With DFT-PBEsol, we obtain for trigonal Th₂NSbO [P3m1] a calculated band gap of 0.00 eV.

Experimentally, Ga3P2Sb (alloy, F-43m) has a band gap of 1.7 eV (film, spectroscopic ellipsometry). With DFT-HSE06, we obtain for tetragonal Ga₃P₂Sb [I-4m2] (at 3 gigapascals) a calculated band gap of 1.35 eV.

Calculations on hexagonal LiVTe₂ [P6₃/mmc] ((0001)-plane biaxial strain: +2%, cell clamped out of plane) with MS2 yield a calculated band gap of 0.27 eV.

Calculations on trigonal VPtS₃Te [P3m1] (in the SnPtS₃Te lattice) with r²SCAN+rVV10 yield a calculated band gap of 0.00 eV.

With DFT-r2SCAN, we obtain for orthorhombic TiNbRh₂Pt₂Zn₂ [C222] a calculated band gap of 0.00 eV.

With DSH+SOC, we obtain for tetragonal YSi₂NbO₈ [I-4] a calculated band gap of 5.29 eV.

Calculations on orthorhombic La₂Ag₄ZnIn₃ [Amm2] (shear strain of +6.75% between the [100] and [010] directions) with r²SCAN+SOC yield a calculated band gap of 0.00 eV.

With DFT-HSE06, we obtain for monoclinic MgZn₃Se₄ [Pm] a calculated band gap of 2.57 eV.

When unstrained Cu3SbS4 (famatinite, I-42m) is measured, the band gap is 0.74 eV (298 K). With DFT-HSE06, we obtain for famatinite Cu₃SbS₄ (-1% strain applied along the [100] axis) (remark: doubtful) a calculated band gap of 0.80 eV.

Calculations on monoclinic Pb₂Sn₂SeSTe₂ [P2/m] with DFT-HSE06 yield a calculated band gap of 0.21 eV.

Calculations on hexagonal Pd₂Si₃ [P6₃/mmc] (+2.4% strain applied along the [0001] axis) with PBEsol+DMFT yield a calculated band gap of 0.00 eV.

Calculations on ScAl2N3 [P3m1] (at 12 GPa) with DFT-HSE06 yield a calculated band gap of 4.17 eV.